We ran DFT-PBEsol on Rb<sub>2</sub>LiBi in Cmcm, #63 and found that its atomic volume is 40.1 Å3/atom.
We ran DFT-r2SCAN on MgLa<sub>4</sub>Al in P4/mmm, #123 and found that its intraband plasma frequency ω<sub>p</sub> (isotropic average) is 3.525 eV, its ab-plane unscreened plasma frequency is 4.054 eV, its ω<sub>p</sub> ∥ c is 2.098 eV, its direction-averaged resistivity scaling figure of merit (ρ<sub>0λ</sub>) is 14.74 10⁻¹⁶ Ω m², its ρλ figure of merit for basal-plane transport is 11.46 10⁻¹⁶ Ω m² and its c-axis resistivity–mean free path product is 34.57 10⁻¹⁶ Ω m².
When HfCuAl in Immm, #71 is calculated with DFT-r2SCAN, the formation enthalpy is -0.34 eV atom⁻¹.
When ordered Sn<sub>0.5</sub>Ge<sub>0.5</sub>O<sub>2</sub> in I-4m2, #119 (-1.6% biaxial strain in the (001) plane) is calculated with MACE-MPA-0+D3(BJ) (machine-learned potential), the atomic volume is 12.3 Å3/atom.
We ran r2SCAN+SOC on Ta<sub>2</sub>TiWSi<sub>4</sub> in Pmm2, #25 and found that its formation enthalpy is -0.23 eV atom⁻¹.
When ordered Ga<sub>0.5</sub>Al<sub>0.5</sub>Bi in I-42d, #122 is calculated with DFT-r2SCAN, the formation enthalpy is -0.01 eV atom⁻¹.
When CaLaZnIn in Imm2, #44 is calculated with DFT-PBEsol, the density of states within about 0.4 eV of the Fermi energy is 0.609 states/eV per atom.
We ran r2SCAN-L on Pd3CuSn2 in P4/mmm and found that its density of states within about 0.2 eV of the Fermi energy is 0.453 states/eV per atom.
We ran PET-MAD-S 1.6 (machine-learned potential) on Rb<sub>2</sub>NaBeF<sub>6</sub> in Fm-3m, #225 and found that its formation enthalpy is -2.79 eV atom⁻¹.
When Ca2Ag3Sn in R-3m is calculated with DFT-r2SCAN, the density of states within about 0.2 eV of the Fermi energy is 0.468 states/eV per atom, the intraband plasma frequency ω<sub>p</sub> (isotropic average) is 4.684 eV, the ab-plane unscreened plasma frequency is 4.168 eV, the ω<sub>p</sub> ∥ c is 5.574 eV, the direction-averaged resistivity scaling figure of merit (ρ<sub>0λ</sub>) is 15.51 10⁻¹⁶ Ω m² and the ρλ figure of merit for basal-plane transport is 18.42 10⁻¹⁶ Ω m².
We ran DFT-HSE06 on NiGe2 in Pnnm (remark: without LO-TO splitting) and found that its highest optical phonon frequency at Γ is 277 1/cm.
When InAlNSb in P3m1, #156 is calculated with TASK, the calculated bandgap energy is 0.00 eV.
We ran DFT-HSE06 on Ti<sub>3</sub>Cu<sub>4</sub> in I4/mmm, #139 (+1% uniaxial strain along [001]) and found that its density of states within about 0.2 eV of the Fermi energy is 0.307 states/eV per atom, its spin polarisation of the electronic states near the Fermi level is -3.27 %, its maximum local spin moment is 0.579 μB, its E<sub>strained</sub> − E<sub>unstrained</sub> is 0.537 meV/atom and its σ<sub>uniaxial</sub> (tensile > 0) is 1.354 GPa. Measurements on unstrained Ti3Cu4 (I4/mmm) find an ordered moment of 0.17 μB (single crystal, for Ti, 5 K, single-crystal neutron diffraction).
We ran DFT-PBEsol on ordered Sn<sub>0.6</sub>Si<sub>0.4</sub> in Imm2, #44 (+0.5% uniaxial strain along [010]) and found that its atomic volume is 28.4 Å3/atom.
We ran DFT (LDA) on ordered Mg<sub>0.5</sub>Hg<sub>0.5</sub>S in Cm, #8 and found that its atomic volume is 20.9 Å3/atom.
We ran DFT-PBEsol on ordered AlAs<sub>0.25</sub>Sb<sub>0.75</sub> in P-4m2, #115 and found that its bulk modulus K is 58 GPa.
When YAuO2 in P63/mmc is calculated with MACE-MPA-0 (machine-learned potential), the formation enthalpy is -2.36 eV atom⁻¹.
When ordered Ga<sub>0.5</sub>Al<sub>0.5</sub>Sb in R3m, #160 (+2.4% biaxial strain in the (0001) plane) is calculated with CAM-B3LYP, the calculated bandgap energy is 2.62 eV.
When CaIn<sub>2</sub>TiO<sub>6</sub> in R3, #146 is calculated with HSE06+BSE (remark: doubtful: the reference from which the result counts may be unsound), the binding energy of the lowest zero-momentum exciton is 0.411 eV.
We ran TASK on AgAu2TeSe3Br in Cm and found that its m<sub>h</sub>* (harmonic average over directions) is 0.763 m₀.
We ran DFT-PBEsol on beta-W (+1% uniaxial strain along [110]) and found that its atomic volume is 16.0 Å3/atom. Experimentally, unstrained W (Pm-3n) has a volume of 16.42 Å³/atom (diffraction).
We ran DFT-HSE06 on Y<sub>2</sub>Co<sub>2</sub>In in Immm, #71 and found that its calculated bandgap energy is 0.00 eV.
When LaScOTe2 in P4/nmm is calculated with DFT-PBEsol, the highest zone-center phonon frequency of the computed cell is 497.6 1/cm.
We ran DFT-r2SCAN on Ir<sub>3</sub>WO<sub>8</sub> in Immm, #71 and found that its mean bond length at the W site for 6-fold coordination is 1.953 Å.